Q: What does HSE12s give for PdAuAl2 (P-3m1)?
A: The density of states within about 0.2 eV of the Fermi level is 0.359 states/eV per atom and the mean Fermi velocity is 10.88 10⁵ m/s.

Q: What does DFT (PBEsol) give for Mo2IrO6 (P-3m1) (remark: not the ground state)?
A: The elastic constant C13 is 206.6 GPa, the elastic constant C33 is 485.5 GPa, the elastic constant C44 is 151.3 GPa, the largest spin moment on one atom is 1.293 μB, the Poisson's ratio (Hill average) is 0.348 and the longitudinal speed of sound in a polycrystal is 6.821 km/s.

Task: estimate the DFT-LDA result for SbSe2 (P-3m1) (remark: doubtful: it includes the strain energy of another functional's geometry).
Answer: energy relative to the C2/m structure 39.02 meV/atom

Q: What does PET-OMAD-S (machine-learned potential) give for AgIn (Pm-3m)?
A: The formation energy is 0.04 eV/atom.

Task: estimate the HSE06 hybrid DFT result for MgPdPt4Sb (P4/mmm) (under biaxial strain of -0.75% in the (001) plane).
Answer: density of states within about 0.2 eV of the Fermi level 0.242 states/eV per atom

Q: What does mBEEF give for MoReTe4 (P-6m2) (remark: doubtful: the average over energy may be far from the value at the Fermi level itself, and can even change the other way)?
A: The density of states within about 0.2 eV of the Fermi level is 0.430 states/eV per atom.

Task: estimate the r2SCAN meta-GGA result for Ba3Ni4O8Sr (Imm2) ([001] axis strained uniaxially by +1%).
Answer: calculated band gap 0.76 eV

Q: What does DFT (PBEsol) give for HfTa2Ge2 (P4/mbm) (+2% uniaxial strain along [110])?
A: The volume is 17.0 Å³/atom.

Q: What does mTASK give for Ag2LaSSbTe3 (Pm) (remark: doubtful: the gap is so narrow that the bands may be crossed or inverted)?
A: The calculated smallest direct gap is 1.328 eV.

Q: What does DFT (PBEsol) give for LaNiCuSi2 (P4/nmm) (+1% biaxial strain in the (001) plane)?
A: The calculated band gap is 0.00 eV.

Q: What does r2SCAN meta-GGA give for BaCaMn4Sb4 (Pm) (remark: doubtful: it relaxed to a cell whose proportions differ from the given one's by over 8%)?
A: The volume is 26.3 Å³/atom.

Q: What does rev-vdW-DF2 give for C14H4Te12 (P21) (remark: doubtful)?
A: The mean electron effective mass is 7.53 m_e.

Task: estimate the Stillinger-Weber (force field) result for Hg5S2Te4Zn (P3m1).
Answer: bulk modulus 50 GPa

Task: estimate the PET-MAD-S 1.6 (machine-learned potential) result for Mo2O8TaW (P2/m).
Answer: bulk modulus 266 GPa

Q: What does HSE06+BSE give for BeSe2Zn (Cm)?
A: The refractive index at 589 nm with excitons is 2.751.

Task: estimate the PET-MAD-S 1.6 (machine-learned potential) result for Mg2HfZrSb4 (P2/m).
Answer: shear modulus (Hill average) 24.58 GPa, Young's modulus (Hill average) 65.25 GPa, Poisson's ratio (Hill average) 0.327, longitudinal speed of sound in a polycrystal 3.850 km/s, transverse speed of sound in a polycrystal 1.952 km/s and elastic Debye temperature 220.1 K

Task: estimate the HSE06+D3 result for Ne (Fm-3m) (remark: doubtful: the pseudopotential, basis or grid may have caused an error).
Answer: volume 18.1 Å³/atom

Q: What does DFT-LDA give for LiO2Ta (R3m)?
A: The volume is 9.3 Å³/atom.

Q: What does HSE06 hybrid DFT give for GePb3Se4 (Pm) (ordered Pm structure)?
A: The calculated band gap is 0.62 eV.

Q: What does HSEsol give for C6H3Cl3 (C2/c) (at 4 GPa)?
A: The mean electron effective mass is 2.15 m_e.

Task: estimate the DFT (PBEsol) result for Ca5Au2 (C2/c) (-3.6% uniaxial strain along [010]).
Answer: density of states within about 0.4 eV of the Fermi level 0.839 states/eV per atom, energy relative to the unstrained cell 3.337 meV/atom and uniaxial stress, positive in tension -0.877 GPa

Task: estimate the r2SCAN+D3(BJ)-ATM result for C10H4Br4N2 (Cc) (under 2 GPa pressure).
Answer: volume 13.5 Å³/atom
Experiment gives C10H4Br4N2 (Cc) at ambient pressure a volume of 15.21 Å³/atom (110 K, diffraction).

Q: What does HISS give for CoOsZr2 (R-3m) (remark: not the ground state)?
A: The calculated band gap is 0.00 eV.

Task: estimate the r2SCAN meta-GGA result for D019 Fe3Ga (P6_3/mmc) (parallel (FM) spin order).
Answer: density of states within about 0.2 eV of the Fermi level 0.558 states/eV per atom, spin polarisation near the Fermi level -31.12 % and largest spin moment on one atom 2.610 μB
Measurements on Fe3Ga (Fm-3m) find an ordered moment of 2.5 μB (for Fe).

Task: estimate the HSE06 hybrid DFT result for bismuth trifluoride (P6_3/mmc) (under 10 GPa pressure).
Answer: calculated smallest direct gap 7.065 eV and median energy of the optical transitions 9.978 eV

Q: What does PET-OMAD-S (machine-learned potential) give for ScPt5Ga2 (I4/mmm)?
A: The lowest optical phonon at the zone centre (negative if imaginary) is 68.87 cm⁻¹.

Q: What does GW (G₀W₀@PBE) give for LiS2Sb (Pnma)?
A: The onset of strong absorption (10 per μm) is 2.892 eV, the reflectance at 589 nm is 25.37 %, the refractive index at 589 nm is 3.030, the extinction coefficient at 589 nm is 0.000, the refractive index at 193 nm is 1.621 and the extinction coefficient at 193 nm is 1.790.

Q: What does SG4 give for HfZrAg (I4mm)?
A: The density of states within about 0.4 eV of the Fermi level is 0.638 states/eV per atom.

Task: estimate the r2SCAN meta-GGA result for ordered TiIn0.8Ga0.2 (P4/mmm) ([110] axis strained uniaxially by +1.5%).
Answer: mean transverse strain -0.459 %

Task: estimate the PET-OMAD-S (machine-learned potential) result for thortveitite-type lutetium pyrosilicate (under 4.5 GPa pressure).
Answer: volume 12.3 Å³/atom
Measurements on Lu2Si2O7 (C2/m) at ambient pressure find a volume of 12.51 Å³/atom (293 K, diffraction).

Q: What does r2SCAN meta-GGA give for CoPdZnO4 (Imma)?
A: The volume is 10.5 Å³/atom.

Q: What does HISS give for InPd4BiSb2 (Cm) (Cm order)?
A: The density of states within about 0.4 eV of the Fermi level is 0.326 states/eV per atom.